[PBE+D3(BJ)] NbWS4 (space group Cm, No. 8), atomically thin sheet, 1 ML: average nearest-neighbor distance = 2.422 Å, vertical distance between the top and bottom atoms = 3.160 Å, a-axis lattice constant = 3.241 Å, unit-cell edge length b = 5.626 Å
[revPBE] In5P3Bi2 (space group I-4m2), (100) surface, 4.4 Å film (remark: doubtful: it includes the strain energy of another functional's geometry): surface energy = 0.23 J/m2
[DFT-PBE] defect chalcopyrite mercury gallium sulfide, In substituting for Hg (InHg), 1 of 5 replaced: theoretical widest gap in the density of states around EF = 1.432 eV, theoretical HOMO-LUMO gap = 0.000 eV [measured: undoped HgGa2S4 (I-4): band gap 2.79 eV (300 K, data interpreted as indirect gap, unpolarized, optical measurements)]
[DFT-PBEsol] MnFeNi6 (space group Fm-3m, No. 225): a-axis lattice constant = 7.000 Å
[DFT-r2SCAN] zirconium diarsenide (space group Pnma, No. 62), neutral As monovacancy (VAs) (8-fold site), simulation box of 24 atoms: average outward breathing displacement of the defect's nearest neighbours = -0.062 Å, largest host-atom relaxation distance = 0.192 Å
[DFT-r2SCAN] SnSSe, atomically thin sheet: theoretical bandgap = 1.34 eV
[SevenNet-0 (machine-learned potential)] HfTiN2 (space group Pmmn), (001) surface, 6.2 Å film: surface energy = 2.46 J/m2
[DFT (LDA)] boron nitride (space group P-6m2, No. 187), atomically thin sheet, 2-layer slab: theoretical bandgap = 4.33 eV [measured: BN (P-6m2): optical gap 5.83 eV (film, 1 layer, UV-vis absorption)]
[DFT-r2SCAN] Ta2N (space group P-3m1), (10-10) surface, 13.4 Å film: work function Φ = 4.09 eV
[DFT-PBEsol] ScGa2 (space group Fd-3m, No. 227): formation energy = -0.57 eV per atom
[DFT-r2SCAN] Mo2CoS4 (space group C2/m, No. 12), (0 0 1) surface plane, film thickness 10.8 Å: work function Φ = 5.26 eV
[DFT-PBE] In2GaAlAs4 (space group Cm, No. 8), (0 1 0) surface plane, film thickness 10.5 Å: average nearest-neighbor distance = 2.525 Å, vertical distance between the film's topmost and bottommost nuclei = 9.076 Å, shortest nearest-neighbor distance = 2.452 Å
[DFT-PBEsol] TaC, (110) film, about 8 Å thick, with Ti for the outermost Ta: work function Φ = 3.75 eV
[CHGNet 0.3.0 (machine-learned potential)] Li4MnFe3As4O16 (space group Pm, No. 6) (remark: not the ground state): V/N = 11.8 Å^3/atom
[DFT-PBEsol] Fe2PtNi (space group Pmmm, No. 47): a-axis lattice constant = 2.619 Å, unit-cell edge length b = 3.625 Å, lattice parameter c = 5.165 Å, ρ = 12.37 g/cm³, average nearest-neighbor distance = 2.492 Å, shortest nearest-neighbor distance = 2.420 Å
[EAM (force field)] nickel trialuminide (space group C2/m, No. 12): V/N = 15.4 Å^3/atom